First-principles data

At the r²SCAN level, YTa₂N₄ (#63) shows a ρ_calc of 10.30 g/cc, an energy above the lowest-energy combination of other phases of -86 meV per atom, a cohesive energy of the solid of 7.17 eV atom⁻¹ and a N(E_F) of 0.16 per eV per atom.

According to r²SCAN, HfCo₂Si₂ (#139) has a B_0 of 207 GPa.

According to r²SCAN+rVV10, Sr₂Ca₂Sb₂O (#139) has a ΔE_f of -1.92 eV atom⁻¹.

According to MPB, on r²SCAN+rVV10 with the gap of HSE06, Cd2GeS4 (I-42m) has a smallest distance between the centers of two waveguides for 1550 nm light of 1866 nm.

According to HSE, Sr₂Ta₂O₇ (#63) has a volume of 14.0 Å^3/atom. As measured, Sr2Ta2O7 (Cmc21) has a volume of 13.84 Å³/atom (diffraction).

At the r²SCAN, with independent particles level, Hf₅O₂N₅ (#12) shows an Im(ñ) of the film at 193 nm of 1.33, a film RI at 193 nm of 2.61 and a thickness giving an optical density (OD) of 3 at a wavelength of 193 nm of 77 nm.

According to r²SCAN, Zn₄Te₃S (#31) has a ρ_calc of 5.38 g/cc, an energy above the lowest-energy combination of other phases of 30 meV per atom and a cohesive energy of the solid of 2.60 eV atom⁻¹.

At the HSE level, Ba₄P₂O (#61) shows a computed electronic band gap of 1.72 eV.